Simulation summary

Task: estimate the optB86b-vdW result for A15 triniobium aluminide [#223].
Answer: μ_spin(Nb) 0.00 μB

Experiment gives GeTe (Fm-3m) a volume of 27.16 Å³/atom (diffraction).
Task: estimate the rev-vdW-DF2 result for rhombohedral germanium telluride.
Answer: atomic volume 28 Å³/atom

Experiment gives Tl2Cu2SnS4 (Ibam) a volume of 22.58 Å³/atom (175 K, diffraction).
Q: What does r²SCANh give for Tl2Cu2SnS4 [#72]?
A: The atomic volume is 23 Å³/atom.

Task: estimate the r²SCAN0 result for stibiocolumbite (NbSbO4).
Answer: formation energy per atom -2.3 eV/atom

Task: estimate the HSE06, corrected for spin-orbit coupling result for half-Heusler HfPdSn.
Answer: formation energy per atom -0.9 eV/atom

As measured, OsS2 (Pa-3) has a volume of 14.79 Å³/atom (diffraction).
Q: What does LAK give for pyrite-type osmium disulfide [#205]?
A: The atomic volume is 15 Å³/atom.

In the lab, ZrSi (Pnma) shows a formation enthalpy of -35.3 kcal/mol (B27, 298 K).
Q: What does RPBE give for FeB-type zirconium monosilicide?
A: The formation energy per atom is -0.9 eV/atom.

Experiment gives Nb3Br8 (R-3m) an optical gap of 0.37 eV (layer-dimerized low-temperature phase, single crystal, FTIR transmission spectroscopy).
Q: What does r²SCANh give for triniobium octabromide [#166]?
A: The calculated electronic band gap is 1.2 eV.